Calculated properties

With N12, we obtain for ordered LaAl₀.₂₅In₀.₇₅O (space group I4mm, tetragonal) an average DOS within approximately ±0.4 eV of the Fermi level of 0.452 states/eV per atom and an alloy formation enthalpy from the P4/nmm parent compounds LaInO and LaAlO of 6.245 meV atom⁻¹.

Calculations on YAlSi (space group P31m, trigonal) with r²SCAN-L yield an average DOS within approximately ±0.4 eV of the Fermi level of 0.411 states/eV per atom.

With GGA-PBEsol, we obtain for the point defect B_Si in scheelite-type zirconium silicate (1 in 10) a substitution energy E_sub of 4.2 eV.

With SevenNet-0 (machine-learned potential), we obtain for the (0 0 1) facet of Fe₈Al₂Si (space group C2/m, monoclinic) (15.8 Å film) a surface formation energy of 2.2 J m-2.

With GGA-PBEsol, we obtain for Sc₂Co₃Cu₄ (space group Fmmm, orthorhombic) a heat of formation of -0.2 eV per atom.

With SG4, we obtain for the (100) surface of RbLiWO4 (space group I-4) (11.5 Å film) an electron affinity of 1.7 eV.

Calculations on the neutral point defect Siᵢ in Co₃Al₃Si (space group R3̄m, rhombohedral) (28-atom cell, from the pure elements) with HSE (remark: doubtful: it includes the strain energy of another functional's geometry) yield a defect formation energy of -0.5 eV.

Calculations on the (101) surface of Pd5Cu4 (space group I4/mmm) (10.1 Å film) with r²SCAN yield a workfunction of 4.8 eV.

With HSE, we obtain for the neutral point defect V_Ti in TiTaCo₂Al₄ (space group P4mm, tetragonal) (32-atom cell) an average DOS within approximately ±0.4 eV of the Fermi level of 0.486 states/eV per atom.

With HSEsol, we obtain for the (1 1 0) facet of Mg₂AuAg (space group Fm3̄m, cubic) (13.9 Å film) a workfunction of 4.2 eV.

Calculations on the (112̄0) facet of Sr₂AsI (space group R3̄m, rhombohedral) (9.1 Å film) with HISS yield an electron affinity of 2.1 eV.

With HSE, we obtain for K2LiGaF6 (space group Fm-3m) a lattice parameter along the a axis of 8.004 angstrom. As measured, K2LiGaF6 (Fm-3m) has a = 7.97 Å (powder X-ray diffraction).

With r²SCAN, we obtain for the neutral point defect V_O in Ra₂IrNiO₆ (space group Fm3̄m, cubic) (30-atom cell) a M_tot per cell of 13 μ_B and a largest local spin magnetic moment μ_spin of 1.745 μ_B.

Calculations on the neutral point defect V_Cd (next to 3 S and 1 Se) in Mg₃Cd₃S₅Se (space group Pm, monoclinic) (24-atom cell) with SCAN (remark: doubtful: the moment doesn't fit the electron count, so bands are partly filled on this k-mesh) yield a computed largest energy gap near the Fermi level of 1.845 eV and a computed HOMO-LUMO energy gap ΔE_HL of 0.000 eV.

Calculations on the (1 0 0) facet of SrMgPt₂Zn (space group I4̄m2, tetragonal) (8.3 Å film) with GGA-PBEsol yield an average DOS within approximately ±0.2 eV of the Fermi level of 0.505 states/eV per atom.

With LDA, we obtain for the neutral point defect V_B in GaAlBN₃ (space group Cc, monoclinic) (36-atom cell, from the pure elements) (remark: doubtful: it includes the strain energy of another functional's geometry) a defect formation energy of 8.2 eV.

Calculations on a (110) slab of Y₃ZnGa₂ (about 10 Å thick, with Al for the outermost Ga) with GGA-PBEsol yield an avg. NN distance r_NN of 3.000 angstrom, a z_max − z_min of the atomic positions of 7.727 angstrom and a shortest interatomic distance between a substituted site and the remainder of the film of 3.039 angstrom.

With AM05, we obtain for the point defect Pb_Al in WAl₁₂ (space group Im3̄, cubic) (1 in 24) (remark: doubtful: it includes the strain energy of another functional's geometry) a substitution energy E_sub of 1.3 eV.

Calculations on the point defect Bi_Mg (4-fold site) in RbMg₄Sb₃ (space group R3̄m, rhombohedral) (1 in 16) with r²SCAN yield a M_tot per cell of 1 μ_B and a largest local spin magnetic moment μ_spin of 0.246 μ_B.

Calculations on the (1 1 0) facet of Mg₂ZnN₂ (space group I4/mmm, tetragonal) (11.1 Å film) with HSE yield a computed direct band gap of 1.916 eV.

Calculations on ordered TiSSe₀.₅Te₀.₅ (space group Pm, monoclinic) with OFR2 yield an average DOS within approximately ±0.4 eV of the Fermi level of 0.600 states/eV per atom.

Calculations on the (11-20) surface of PdNi2InSb (space group P3m1) (4.2 Å film) with r²SCAN+rVV10 yield a workfunction of 4.5 eV.

Calculations on Ca₅Mg₄Y (space group P4/mmm, tetragonal) with PET-OMAD-S (machine-learned potential) yield a V/N of 31 Å^3/atom.

With LDA, we obtain for Ti₂SiAsTe₂ (space group P4̄m2, tetragonal) an elastic stiffness constant C33 of 47.90 GPa, an elastic stiffness constant C44 of 22.35 GPa and a ν_VRH of 0.229.

With MS-B86bl, we obtain for the (0001) surface of Mn3N2 (space group R-3c) (9.1 Å film) a workfunction of 4.9 eV.

Calculations on a (110) film of FeCo5Al4 (about 8 Å thick, with Sn for the outermost Al) with HSE yield an average DOS within approximately ±0.2 eV of the Fermi level of 0.261 states/eV per atom, a degree of spin polarisation around E_F of -6.93 % and a largest local spin magnetic moment μ_spin of 3.259 μ_B.

With HSE12, we obtain for the (0001) surface of MgMn2F6 (space group R-3) (15.2 Å film) (remark: doubtful: the cell's symmetry or starting geometry may have kept it from a lower structure) an electron affinity of 3.6 eV.

With LDA, we obtain for Cu₂SnCl₆ (space group R3, rhombohedral) (remark: doubtful: it includes the strain energy of another functional's geometry) a heat of formation of -0.9 eV per atom.

Calculations on the (1 0 0) facet of Sr₂ZnSb₂ (space group Cmc2₁, orthorhombic) (9.2 Å film) with r²SCAN yield an electron affinity of 2.8 eV.

With r²SCAN, we obtain for the neutral point defect V_Al (5-fold site) in ordered BaIn₂.₅Al₁.₅ (space group P4̄m2, tetragonal) (30-atom cell, from the pure elements) a defect formation energy of 0.9 eV.

Calculations on the (1 0 0) facet of CaPdBi (space group Pnma, orthorhombic) (3.7 Å film) with GGA-PBEsol yield a workfunction of 3.5 eV.

With LDA, we obtain for AuPS2 (space group Pm) a V/N of 21 Å^3/atom.